Simulation summary

1. HgMoTa₂ in Fm3̄m, at a pressure of 8 GPa: DFT (PBE) (remark: doubtful) density of states at the Fermi level 0.239 states/eV per atom, mean Fermi velocity 2.399 10⁵ m/s
2. PtNi3Ge4 in Pmc21: DFT (PBEsol) density of states within about 0.4 eV of the Fermi level 0.293 states/eV per atom
3. S in Pbam: r2SCAN meta-GGA (remark: doubtful: it includes the strain energy of another functional's geometry) energy relative to the P3221 structure 327.1 meV/atom
4. HT-clinoenstatite MgSiO₃: rigid-ion Morse (force field) volume 11.0 Å³ per atom [observed: MgSiO3 (Pbca): volume 10.43 Å³/atom (diffraction)]
5. beta-cristobalite SiO₂ in I4̄2d, biaxial ε∥ = +0.5%, (001) plane: PBE+D4 volume 14.4 Å³ per atom [observed: unstrained SiO2 (P3121): volume 12.62 Å³/atom (diffraction)]
6. Al2TeSe, sheet, +1% biaxial strain in its plane: PBE0@PBE computed band gap 3.16 eV
7. Ni2GeSi in Pmn21, +2.4% uniaxial strain along [001]: PET-OMat-S (machine-learned potential) volume 12.9 Å³ per atom
8. SiGe in Ama2, shear strain of +4.5% between the [001] and [010] directions: rSCAN energy relative to the unstrained cell 10.21 meV/atom, shear stress 3.392 GPa
9. Pb₂SSe in Amm2: rev-vdW-DF2 mean electron mass 0.14 electron masses
10. MoWS₂Se₂ in P6̄m2, at a pressure of 2 GPa: PBE0 computed smallest direct gap 1.862 eV [observed: MoWS2Se2 (alloy, P63/mmc): optical gap 1.74 eV (nanostructure, UV-Vis absorbance)]
11. zincblende BSb: DFT (PBEsol) shear modulus (Hill average) 84.83 GPa, Young's modulus (Hill average) 198.0 GPa, elastic constant C11 185.1 GPa, elastic constant C12 55.98 GPa, elastic constant C44 101.8 GPa
12. MgGeO2 in P4/nmm: DFT-LDA (remark: doubtful) lowest optical phonon at the zone centre (negative if imaginary) -180.0 cm⁻¹
13. TiTaC₂ in P4/mmm: r2SCAN meta-GGA (remark: doubtful: it includes the strain energy of another functional's geometry) energy of formation -0.94 eV per atom
14. GaInAsSb in Pmm2, biaxial ε∥ = -0.75%, (001) plane: DFT (PBEsol) (remark: without LO-TO splitting) top optical phonon 230 cm⁻¹
15. Fe₄CrB₂Si in I4/mcm, at a pressure of 5 GPa: DFT (PBE) net moment 0.72 μB per atom
16. Zn₃MgS₄ in P3m1: DFT (PBEsol) lowest optical phonon at the zone centre (negative if imaginary) 49.78 cm⁻¹
17. HfGeO₄ in Pmmn: SCAN (remark: doubtful: it includes the strain energy of another functional's geometry) energy of formation -2.63 eV per atom
18. CuS in P4₂/mmc, +1.6% [100] uniaxial strain, lateral dimensions fixed: WC density of states within about 0.2 eV of the Fermi level 0.381 states/eV per atom, mean Fermi velocity 6.381 10⁵ m/s
19. Os₂TiHfAs₂ in Amm2: DFT-LDA energy of formation -0.58 eV per atom
20. Bi₄Zn₅Mg in P4̄2m: DFT (PBE) density 6.736 g/cm³, mean distance to the nearest neighbour 2.853 Å, lattice constant a 6.542 Å, lattice constant c 6.837 Å, mean distance from the Bi site to its 6 nearest neighbours 2.876 Å
21. Zn₃PbSe₂Te₂ in Cm, +2.4% (010) biaxial strain, out-of-plane dimension fixed: SevenNet-l3i5+D3(BJ) (machine-learned potential) energy relative to the unstrained cell 7.781 meV/atom, mean in-plane stress, positive in tension 1.764 GPa
22. Co6SnGeC2 in P4/mmm: DFT (PBE) computed band gap 0.00 eV
23. Hf4Al3 in P6/mmm: r2SCAN meta-GGA computed band gap 0.00 eV
24. NbSiC₂ in P6₃mc: DFT (PBE) density of states within about 0.2 eV of the Fermi level 0.420 states/eV per atom